DFT results

| Compound | Space group | experimental value | Functional | Calculated bandgap [eV] |
|---|---|---|---|---|
| rhombohedral perovskite LaGaO3 | - | LaGaO3 (Pnma): band gap 4.4 eV | DD-r2SCANH with spin-orbit coupling | 6.42 |
| hexagonal Sr3N (strontium nitride) | P63/mcm, #193 | - | rev-vdW-DF2 | 0.00 |
| orthorhombic Cu3NbSe2S2 | Cmm2, #35 | - | hybrid DFT (HSE06) | 2.38 |
| hexagonal Cs5GeP3 | P-62m, #189 | - | hybrid DFT (HSE06) | 0.57 |
| monoclinic Tl2Se3 (thallium selenide) | C2/c, #15 | - | hybrid DFT (HSE06) | 1.07 |
| ilmenite CdTiO3 | - | CdTiO3 (R-3): band gap 4.0 eV (film, 151.04 nm, UV-Vis transmission) | hybrid DFT (HSE06) | 4.66 |
| orthorhombic Y2Pt2Ge3As | Immm, #71 | - | DFT (r2SCAN) | 0.00 |
| orthorhombic Pb2BiBrCl6 | Immm, #71 | - | hybrid DFT (HSE06) | 2.85 |
| monoclinic Na3NbO4 (sodium niobium oxide) | C2, #5 | - | DFT (r2SCAN) | 3.37 |
| β-KBiSe2 | - | band gap 1.09 eV (powder, diffuse reflectance) | DD-r2SCANH with spin-orbit coupling | 1.41 |
| trigonal YOF | P-3m1, #164 | YOF (R-3m): band gap 7.2 eV (powder) | hybrid DFT (HSE06) | 6.57 |
| orthorhombic BaZnOS | Cmcm, #63 | optical gap 3.9 eV (give or take 0.3, at an unstated temperature, by diffuse-reflectance spectroscopy) | hybrid DFT (HSE06) | 3.38 |
| triclinic KHfF5 (potassium hafnium fluoride) | P-1, #2 | - | DFT (r2SCAN) | 8.13 |
| Ge5Si | Imm2 | - | hybrid DFT (HSE06) | 0.96 |
| triclinic Pb5Re2O12 (lead rhenium oxide) | P-1, #2 | - | DD-r2SCANH with spin-orbit coupling | 3.92 |
| RbSrBiO3 | P63 | - | DD-r2SCANH with spin-orbit coupling | 5.84 |
| rhombohedral BeB2C | R-3m, #166 | - | DFT (r2SCAN) | 0.00 |
| T2-MgAl2C2 | P-3m1 | - | hybrid DFT (HSE06) | 2.50 |
| hexagonal LaOs3Si2 (lanthanum osmium silicide) | P6/mmm, #191 | - | DFT (r2SCAN) | 0.00 |
| cubic Pb4PtS3 (lead platinum sulfide) | Pm-3m, #221 | - | hybrid DFT (HSE06) | 0.00 |
| hexagonal KScO2 (potassium scandium oxide) | P63/mmc, #194 | - | hybrid DFT (HSE06) | 5.48 |
| Te4I3Cl | Pm | - | optB86b-vdW | 0.58 |
| Na3SbSeS3 | R3m | - | hybrid DFT (HSE06) | 2.81 |
| monoclinic K3VO(CO3)(O2)2 | Cm, #8 | - | hybrid DFT (HSE06) | 4.17 |